Q: What does rev-vdW-DF2 give for NaZnSeH [R$\bar{3}$m]?
A: The E$_{form}$ is -0.57 eV per atom.

Q: What does HSE06 give for ordered Sn$_{0.5}$Ge$_{0.4}$Si$_{0.1}$ [Imm2] (6 GPa)?
A: The average volume per atom is 26.0 Å3/atom.

Task: estimate the r²SCAN result for ordered Zr$_{0.5}$Hf$_{0.5}$C [R3m] (remark: without LO-TO splitting).
Answer: top zone-centre optical mode 683 cm^-1

Q: What does HSE03+SOC give for LiSr$_{2}$CuO$_{4}$ [P4/mmm]?
A: The average volume per atom is 13.1 Å3/atom.

Q: What does LDA give for ScZr$_{2}$Al [P4/mmm]?
A: The elastic-constant Debye temperature T$_{D}$ is 346.0 K.

In experiments on AgNbO3 (Pbcm), the volume is 12.15 Å³/atom (292 K, diffraction).
Q: What does vdW-DF3-opt2 give for silver niobate [P4mm]?
A: The average volume per atom is 12.6 Å3/atom.

Q: What does r2SCAN+D3(BJ) give for ordered ZrS$_{0.25}$Se$_{1.75}$ [P3m1]?
A: The min. optical phonon freq. at Γ (imag. as negative) is 17.33 cm^-1.

Q: What does GGA-PBEsol give for SbTe [I4/mmm]?
A: The E$_{form}$ is -0.01 eV per atom.